{"compound": "HfVInN", "space_group": "P-3m1", "method": "DFT-r2SCAN", "mass per unit volume [g cm⁻³]": 9.882, "average nearest-neighbour interatomic distance [angstrom]": 2.329, "lattice parameter a [angstrom]": 3.173, "unit-cell edge length c [angstrom]": 13.81, "⟨d⟩ from the V site to its 3 NNs [angstrom]": 2.024}
{"compound": "Ga1 Si1 Ti1", "space_group": "Cmcm, orthorhombic", "system": "at p = 12 GPa", "method": "HISS", "average volume per atom [A^3/atom]": 13.6}
{"compound": "cubic KZnF₃", "system": "under biaxial strain of -1.5% in the (001) plane", "method": "DFT-r2SCAN", "strain energy per atom [meV per atom]": 3.663, "mean in-plane stress σ∥ (positive = tensile) [GPa]": -2.765}
{"compound": "Cs3NaMoWO8", "space_group": "P3m1", "system": "-0.5% biaxial strain in the (0001) plane", "method": "DFT-r2SCAN", "remark": "without LO-TO splitting", "highest optical phonon frequency at Γ [cm^-1]": 940}
{"compound": "Au1 Cl1 Cs3 I2 Rb1", "space_group": "Pm, monoclinic", "method": "DFT-HSE06", "theoretical band-gap energy [eV]": 3.95}
{"compound": "ZrTiVS6", "space_group": "P3m1", "system": "on the lattice of ZrTiSnS6", "method": "DFT-r2SCAN", "magnetization M [μB per atom]": 0.11}
{"compound": "Al6 Cu1 Pt1", "space_group": "P4/mmm, tetragonal", "method": "MACE-MPA-0 (machine-learned potential)", "heat of formation [eV/atom]": -0.26}
{"compound": "Ba1 Co1 Ni1 O6 Sr1", "space_group": "F-43m, cubic", "method": "AM05", "magnetization M [μB per atom]": 0.36}
{"compound": "Co1 Ni4 Ru3", "space_group": "P4/mmm, tetragonal", "system": "same cell size and shape as CoPt₃Ni₄", "method": "TASK", "magnetization M [μB per atom]": 1.04}
{"compound": "As2 Ba1 Mg2", "space_group": "I4/mmm, tetragonal", "method": "GLLB-SC", "theoretical lowest direct bandgap [eV]": 2.162}
{"compound": "Be1 Hg1 Mg1 Te3", "space_group": "Imm2, orthorhombic", "method": "GAM", "theoretical band-gap energy [eV]": 0.83}
{"compound": "Hf1 Mg1 N2", "space_group": "I4₁/amd, tetragonal", "method": "DFT-r2SCAN", "average volume per atom [A^3/atom]": 11.1}
{"compound": "F6 Ga1 Na1 Sn1", "space_group": "P3, trigonal", "method": "rVV10", "remark": "without LO-TO splitting", "highest optical phonon frequency at Γ [cm^-1]": 486}
{"compound": "Mg3 N2", "space_group": "R-3c, rhombohedral", "system": "uniaxial [0001] strain of -1%", "method": "DFT-HSE06", "theoretical band-gap energy [eV]": 2.34, "measured": "unstrained Mg3 N2 (Ia-3): band gap = 2.8 eV"}
{"compound": "Cu3 In4", "space_group": "Cmmm, orthorhombic", "method": "DFT-PBEsol", "near-Fermi-level density of states (DOS, window half-width ≈ 0.2 eV) [states/eV per atom]": 0.322}
{"compound": "ilmenite-type LiNbO3", "space_group": "R-3", "method": "QSGW", "theoretical band-gap energy [eV]": 6.99, "measured": "LiNbO3 (R3c): optical gap = 3.7 eV (single crystal)"}
{"compound": "perovskite SrFeO₃", "method": "SevenNet-l3i5 (machine-learned potential)", "average volume per atom [A^3/atom]": 12.0}
{"compound": "Ba1 Si2", "space_group": "P6/mmm, hexagonal", "method": "DFT-r2SCAN", "lowest Γ-point phonon frequency excluding acoustic modes (imaginary reported as negative) [cm^-1]": -90.75}
{"compound": "Pd2 Pt1 V1", "space_group": "P4/mmm, tetragonal", "system": "under biaxial strain of -0.8% in the (100) plane", "method": "HISS", "average volume per atom [A^3/atom]": 14.7}
{"compound": "Hf1 O4 Sn1", "space_group": "I4₁/amd, tetragonal", "method": "RPA@r²SCAN", "heat of formation [eV/atom]": -2.57}
{"compound": "Co1 Ni2", "space_group": "I4/mmm, tetragonal", "method": "DFT-PBEsol", "bulk elastic modulus [GPa]": 236}
{"compound": "Cd2Zn4Se3Te3", "space_group": "P3m1", "method": "DFT-r2SCAN", "lattice parameter a [angstrom]": 4.267, "unit-cell edge length c [angstrom]": 21.04, "mass per unit volume [g cm⁻³]": 5.537, "average nearest-neighbour interatomic distance [angstrom]": 2.569}
{"compound": "L12 NbRh₃", "method": "PET-OMat-S (machine-learned potential)", "remark": "without LO-TO splitting", "highest optical phonon frequency at Γ [cm^-1]": 206}
{"compound": "Ag2 Ba1 Sn2", "space_group": "I4/mmm, tetragonal", "system": "under biaxial strain of +1.5% in the (100) plane", "method": "HISS", "lowest Γ-point phonon frequency excluding acoustic modes (imaginary reported as negative) [cm^-1]": 26.18}